First-principles data

* NbHfC [P4/nmm]: DFT-r2SCAN D_calc 10.55 g/cm3, ΔE vs. competing phases 110 meV/atom, E_coh per atom 7.43 eV per atom, density of states at the Fermi energy 0.81 per eV per atom
* Pb7CdZr4Ti4O24 [Fmm2], (001) surface: DFT-r2SCAN specific surface energy 0.7 J m-2
* BiYO3 [R3c], start: r²SCAN: GW (G0W0 from r2SCAN) calculated band gap 4.7 eV; vs observed: BiYO3 (defective fluorite-type cubic, Fm-3m): smallest direct gap 3.6 eV (film, spectroscopic ellipsometry and optical transmission)
* HfAl2O5 [Cmcm], As interstitial defect: the study of a defect (r2SCAN, against HSE06's band edges) formation energy of the defect with the Fermi level at mid-gap, under growth conditions that favour it 3.19 eV, ΔEf of the interstitial (EF at mid-gap, μ of the pure element) 3.19 eV
* Sn2PdY [Cmcm], (021) facet: DFT-r2SCAN work function Φ 3.3 eV
* Ga4HgP4Se [R3m], Ge atom occupying a P lattice site: a hydrogen-like model (on r2SCAN's band mass) (remark: a hydrogen-like estimate) acceptor level above the VBM 0.05 eV, distance of the deepest charge transition level from the closer band edge 0.05 eV
* GaCa2PN4 [Pmn2_1]: DFT-r2SCAN formation enthalpy -1.0 eV per atom
* In5Y3O12 [Ia-3d]: DFT-HSE06 calculated direct gap Eg^dir 3.51 eV, bandgap calculated with spin–orbit coupling (SOC) 3.50 eV, D_calc 6.27 g/cm3, ΔE vs. competing phases 103 meV/atom
* CdRbBr3 [Pnma]: DFT-r2SCAN D_calc 4.54 g/cm3, ΔE vs. competing phases -17 meV/atom, E_coh per atom 2.62 eV per atom; vs observed: density 4.68 g/cm³ (NH4CdCl3 type)
* Cu3Au-type Pt3V, (111) facet: BEEF-vdW, on RPBE's structures E_ads(H) from BEEF-vdW -0.25 eV, E_ads(O) from BEEF-vdW -0.80 eV, BEEF-vdW adsorption energy difference (H minus O) 0.55 eV
* LiZrCu4 [F-43m], (311) surface: DFT-r2SCAN specific surface energy 1.6 J m-2
* LaNb3O9 [Cmcm]: DFT-r2SCAN compression modulus 139 GPa